[PW91] (001)-oriented iron diantimonide surface in Pnnm, No. 58, 7.8 Å thick (remark: doubtful): computed band gap = 0.00 eV [experiment: bulk FeSb2 (Pnnm): band gap = 0.03 eV (single crystal, thermally activated resistivity)]
[MACE-MPA-0 (machine-learned potential)] NbTiO4 in Cmmm, No. 65: volume = 11.5 Å³ per atom
[SevenNet-l3i5 (machine-learned potential)] Zn8SnMgO10 in P-4, No. 81: volume = 13.0 Å³ per atom
[GGA-PBEsol] orthorhombic tridymite (silica) in C222_1, No. 20, (110) face, 13.1 Å thick: electron affinity = 4.85 eV [experiment: SiO2 (phase not stated): electron affinity = 0.9 eV]